First-principles data

- Al2B4N3P3 (Cm, No. 8), -3% biaxial strain in the (001) plane: DFT (LDA) electronic DOS in a window of about ±0.4 eV centered on the Fermi energy 0.091 states/eV per atom
- B5P3As2 (R3m): MACE-MPA-0 (machine-learned potential) (remark: without LO-TO splitting) highest-frequency Γ mode without LO–TO splitting 575 cm⁻¹
- indium(III) chloride (InCl3), nanosheet, on the lattice of InBr3: DFT (PBE) (remark: doubtful) hole conductivity effective mass (directional harmonic mean) 5.885 m_0
- beta-cristobalite silica (I-42d, No. 122), +1% biaxial strain in the (001) plane: BKS (force field) (remark: doubtful) cell volume per atom 17.0 Å³/atom; vs experiment: unstrained SiO2 (P3121): volume = 12.56 Å³/atom (diffraction)
- ordered Ba0.5Sr0.5ZrO3 (Amm2, No. 38): BLYP hole conductivity effective mass (directional harmonic mean) 1.352 m_0
- Zn6SSe5 (P3m1, No. 156): PET-OMat-S (machine-learned potential) shear modulus (VRH average) 27.46 GPa, Young's modulus (Voigt–Reuss–Hill average) 70.93 GPa, single-crystal elastic constant C11 94.87 GPa, single-crystal elastic constant C12 41.36 GPa, single-crystal elastic constant C13 31.44 GPa, single-crystal elastic constant C33 111.9 GPa
- Ba3ZrPb2O9 (P-3m1): DFT (PBEsol) min. optical phonon freq. at Γ (imag. as negative) -86.85 cm⁻¹
- Sc2Ge2Te5 (P-3m1, No. 164), P-3m1 order with 29% unlike pairs: rev-vdW-DF2 cell volume per atom 28.5 Å³/atom
- LuCr5Al7 (Imm2, No. 44): DFT (PBE) highest spin moment of any atom 0.010 μB
- ordered Al0.25In0.75N (Cm, No. 8), -2.25% biaxial strain in the (010) plane: DFT (r2SCAN) average electron effective mass 0.12 m_0
- Pt3Cu (Pmmm), at 10 GPa: DFT (PBE) d_max from Cu to its first coordination shell 2.732 Å, ΔV/V -4.018 %
- In7P5As2 (Imm2, No. 44), Imm2 order with 43% unlike pairs: DFT (PBEsol) theoretical smallest direct gap 0.224 eV
- zinc-blende indium arsenide, -2% uniaxial strain along [001]: PBE+D3 E_strain 1.735 meV atom⁻¹, axial stress under uniaxial loading (tensile positive) -0.781 GPa
- ZrNb5CN5 (P4mm, No. 99): MACE-MPA-0 (machine-learned potential) cell volume per atom 11.4 Å³/atom
- CdHgTe2 (R3m), -1% uniaxial strain along [1-100]: DFT (PBEsol) E_strain 0.432 meV atom⁻¹, axial stress under uniaxial loading (tensile positive) -0.381 GPa
- wurtzite cadmium sulphide (P63mc, No. 186), +2% biaxial strain in the (10-10) plane, other dimensions held: HSE06@PBE theoretical smallest direct gap 1.966 eV; vs experiment: unstrained CdS (P63mc): band gap = 2.58 eV (at 1.3 K)